Computed values

Calculations on TaMoN2 (Pmma) with PBEsol+DMFT yield a highest long-lived on-site d-electron moment in the paramagnetic (PM) phase of 0.133 Bohr magnetons, a largest instantaneous d-electron local moment of 1.688 Bohr magnetons and an effective mass enhancement of 1.117.
Calculations on SrLa2SnO6 (R-3) with PBEsol+D3 yield a V/N of 15 Å3/atom.
With PBEsol, we obtain for LiCuZnHfS4 (#16) (-2% [010] uniaxial strain) a strain-induced change in total energy of 0.834 meV/atom and a uniaxial tensile stress (negative in compression) of -0.622 GPa.
Calculations on Ag2Li2TiS4 (#121) (-1% [001] uniaxial strain) with r2SCAN yield a median energy of optical transitions of 4.556 eV, a strain-induced change in total energy of 0.200 meV/atom and a uniaxial tensile stress (negative in compression) of -0.286 GPa.
Calculations on FeB4 (Pnnm) (+3% uniaxial strain along [010]) with r2SCAN yield a V/N of 7 Å3/atom. In the lab, unstrained FeB4 (Pnnm) shows a volume of 7.28 Å³/atom (diffraction).
Calculations on Mg2TiHg (P4/mmm) with SG4 yield a bulk modulus B of 74 GPa.
Calculations on LaPtInO6 (#149) with MACE-MPA-0 (machine-learned potential) yield a formation enthalpy of -1.7 eV atom⁻¹.
Calculations on ordered K0.5Rb0.5UO3 (#225) (+2% [111] uniaxial strain) with PBEsol yield a magnetic moment of 0.2 μB per atom.